{"compound": "chromium ruthenium arsenide Cr₃RuAs₄", "space_group": "P2/m, no. 10", "method": "PET-OMat-S (machine-learned potential)", "shear modulus (Hill average) [GPa]": 48.69, "Young's modulus (Hill average) [GPa]": 127.0}
{"compound": "TaNbAsP", "space_group": "Imm2, no. 44", "system": "shear strain of +4.5% between the [001] and [010] directions", "method": "rev-vdW-DF2", "energy relative to the unstrained cell [meV/atom]": 11.14, "shear stress [GPa]": 4.787}
{"compound": "BaCaMn2O6", "space_group": "P-6m2", "method": "PET-OMat-S (machine-learned potential)", "lowest optical phonon at the zone centre (negative if imaginary) [cm⁻¹]": -137.1}
{"compound": "CrTiCN", "space_group": "Cm, no. 8", "system": "+3.6% [010] uniaxial strain, lateral dimensions fixed", "method": "LAK", "density of states within about 0.4 eV of the Fermi level [states/eV per atom]": 0.091, "largest spin moment on one atom [μB]": 2.630, "energy relative to the unstrained cell [meV/atom]": 20.08, "uniaxial stress, positive in tension [GPa]": 17.52}
{"compound": "zirconium(IV) sulfide (ZrS₂)", "system": "free-standing 2D crystal, biaxial in-plane strain ε = +3%", "method": "PBEsol", "ionization potential [eV]": 6.8}
{"compound": "α-aluminium fluoride", "space_group": "R-3c, no. 167", "method": "HSE06@PBE", "calculated band gap [eV]": 10.3, "expt.": "band gap 11.0 eV (approximate value)"}
{"compound": "Al2NP", "space_group": "P3m1", "system": "at 20 GPa", "method": "r²SCAN", "lowest optical phonon at the zone centre (negative if imaginary) [cm⁻¹]": 49.35}
{"compound": "TaMo intermetallic", "space_group": "P4/nmm, no. 129", "method": "PBE", "volume [Å³ per atom]": 17}
{"compound": "lanthanum rhenium oxide La₃ReO₈", "space_group": "Cmcm, no. 63", "system": "shear strain of +1.12% between the [010] and [100] directions", "method": "HSE06@PBE", "calculated band gap [eV]": 3.4}
{"compound": "lithium tantalum niobium oxide Li₂TaNbO₆", "space_group": "Cm, no. 8", "method": "MACE-MPA-0 (machine-learned potential)", "shear modulus (Hill average) [GPa]": 29.91, "Young's modulus (Hill average) [GPa]": 83.62, "Poisson's ratio (Hill average)": 0.398, "longitudinal speed of sound in a polycrystal [km/s]": 5.958, "transverse speed of sound in a polycrystal [km/s]": 2.455, "elastic Debye temperature [K]": 353.2}
{"compound": "TaWTi2Si4", "space_group": "Pmm2", "system": "-1% biaxial strain in the (100) plane", "method": "PBEsol", "longest distance from Ti to its first shell of neighbours [Å]": 3.041, "strain normal to the (100) plane [%]": 1.207}
{"compound": "1T-HfS2", "space_group": "P-3m1", "system": "+1% biaxial strain in the (0001) plane, other dimensions held", "method": "LDA", "energy relative to the unstrained cell [meV/atom]": 2.096, "mean in-plane stress, positive in tension [GPa]": 1.745}
{"compound": "HfWTaC3", "space_group": "P3m1", "method": "PET-OMAD-S (machine-learned potential)", "lowest optical phonon at the zone centre (negative if imaginary) [cm⁻¹]": 98.96}
{"compound": "RuAl2", "space_group": "I4/mmm", "system": "+0.5% biaxial strain in the (001) plane", "method": "PBEsol", "energy relative to the unstrained cell [meV/atom]": 0.611, "mean in-plane stress, positive in tension [GPa]": 1.633}
{"compound": "CsPbClI2", "space_group": "Pmmm", "method": "PBEsol", "remark": "doubtful: it includes the strain energy of another functional's geometry", "formation energy [eV per atom]": -1.3}
{"compound": "Au₂In₆Sn intermetallic", "space_group": "P-3m1, no. 164", "system": "(0001)-plane biaxial strain: -1.2%", "method": "SevenNet-0 (machine-learned potential)", "energy relative to the unstrained cell [meV/atom]": 0.659, "mean in-plane stress, positive in tension [GPa]": -0.307}
{"compound": "thallium lead iodide (TlPbI₃)", "space_group": "Pm-3m, no. 221", "system": "under 6 GPa", "method": "MS2", "lowest optical phonon at the zone centre (negative if imaginary) [cm⁻¹]": -65.08}
{"compound": "Al2B2N3P", "space_group": "Amm2", "system": "on the lattice of Ga2B2N3P", "method": "PBEsol", "mean distance to the nearest neighbour [Å]": 1.776, "mean distance from the Al site to its 4 nearest neighbours [Å]": 1.989}
{"compound": "tetragonal hafnia", "system": "under 15 GPa", "method": "PBE", "calculated band gap [eV]": 4.6, "expt.": "HfO2 (phase not stated) at ambient pressure: band gap 5.65 eV (indirect)"}
{"compound": "AgInPCl", "space_group": "P3m1", "method": "PBE", "formation energy [eV per atom]": -0.4}
{"compound": "tetragonal iron(II) telluride", "space_group": "P4/nmm, no. 129", "method": "LDA", "remark": "doubtful: the cells may be in different spin or electronic states, so their differences needn't come from the stated change", "volume [Å³ per atom]": 20, "expt.": "FeTe (P63/mmc): volume 17.67 Å³/atom (diffraction)"}
{"compound": "lanthanum chromium germanide LaCrGe₂", "space_group": "Cmcm, no. 63", "system": "shear strain of +2.25% between the [100] and [001] directions", "method": "MACE-MPA-0 (machine-learned potential)", "energy relative to the unstrained cell [meV/atom]": 0.157, "shear stress [GPa]": 0.105}
{"compound": "HfZrO4", "space_group": "R-3m", "system": "at 3 GPa", "method": "PBEsol", "lowest optical phonon at the zone centre (negative if imaginary) [cm⁻¹]": 111.0}
{"compound": "InAl2N3", "space_group": "Cmc21", "system": "-0.75% uniaxial strain along [001]", "method": "r2SCAN+rVV10", "mean electron effective mass [electron masses]": 0.26}
{"compound": "pyrite FeS2", "space_group": "Pa-3", "method": "r²SCAN", "volume [Å³ per atom]": 13, "expt.": "volume 13.25 Å³/atom (295 K, diffraction)"}
{"compound": "Ti₂Mo₂CN₃", "space_group": "P3m1, no. 156", "system": "-1.5% axial strain in the [0001] direction", "method": "PBE", "mean transverse strain [%]": 0.378}
{"compound": "GaIn₂BN₄", "space_group": "Cm, no. 8", "system": "under 4 GPa", "method": "GFN1-xTB (tight binding)", "volume [Å³ per atom]": 13}
{"compound": "ordered Ga₀.₅Al₀.₅Sb", "space_group": "Pmc2₁, no. 26", "system": "shear strain of +5.4% between the [100] and [010] directions", "method": "MS2", "calculated smallest direct gap [eV]": 0.528}
{"compound": "PdHg₂Zn intermetallic", "space_group": "Pmm2, no. 25", "method": "PBE", "density of states within about 0.2 eV of the Fermi level [states/eV per atom]": 0.372}
{"compound": "ordered Si₂.₅Ge₀.₅N₄", "space_group": "Pm, no. 6", "system": "-1.5% axial strain in the [100] direction", "method": "PBEsol", "longest distance from N to its first shell of neighbours [Å]": 1.829, "mean transverse strain [%]": 0.420}
{"compound": "iridium (Ir)", "method": "PBE", "elastic constant C44 [GPa]": 259.1, "expt.": "C44 270 GPa (0 K)"}
{"compound": "rock-salt HfN", "space_group": "Fm-3m", "system": "-3% uniaxial strain along [001], other dimensions held", "method": "SevenNet-0 (machine-learned potential)", "energy relative to the unstrained cell [meV/atom]": 18.38, "uniaxial stress, positive in tension [GPa]": -18.43}